Ba2Zn2AsSbF2 (P4mm), -0.5% strain applied along the [100] axis by r2SCAN meta-GGA -> lattice constant c 9.736 Å, density 5.836 g/cm³, mean distance to the nearest neighbour 2.638 Å, shortest distance from F to its first shell of neighbours 2.631 Å, longest distance from F to its first shell of neighbours 2.656 Å, mean transverse strain 0.142 %
CdSrMgMoO6 (F-43m) by HSE06 hybrid DFT -> computed smallest direct gap 1.881 eV
Zn4O3S (I-42m) by r2SCAN meta-GGA -> static dielectric constant 9.8
ordered HgS0.25Te0.75 (P3m1) by PET-OMat-S (machine-learned potential) (remark: without LO-TO splitting) -> highest zone-center phonon 224 cm-1
HPbSeCl (C2/m) by SCAN (remark: doubtful: it includes the strain energy of another functional's geometry) -> formation energy -0.61 eV/atom
BaSi2 (P4332) by r2SCAN meta-GGA -> lattice constant a 6.736 Å, density 4.205 g/cm³, mean distance to the nearest neighbour 2.765 Å [lab value: a = 6.715 Å; BaSi2 (orthorhombic BaSi2 type, Pnma): density 3.54 g/cm³]
MoRuRhPt (Pmmm) by r2SCAN meta-GGA -> volume 14.4 Å³/atom
NbRu2Ni (P4/mmm) by AM05 (remark: without LO-TO splitting) -> highest zone-center phonon 235 cm-1
W2ZnSe4 (Fd-3m) by r2SCAN meta-GGA -> density of states within about 0.4 eV of the Fermi level 0.782 states/eV per atom
KInTe2 (I-4m2) by r2SCAN meta-GGA -> density 4.609 g/cm³, mean distance to the nearest neighbour 3.044 Å, lattice constant a 4.390 Å, lattice constant c 15.30 Å, mean distance from the K site to its 8 nearest neighbours 3.724 Å
orthorhombic silver aluminate, +4.5% strain applied along the [001] axis by mBEEF -> volume 13.1 Å³/atom [lab value: unstrained AgAlO2 (Pna21): volume 12.73 Å³/atom (diffraction)]
Cs2KMoBrF5 (I4mm) by M08-HX -> computed band gap 5.91 eV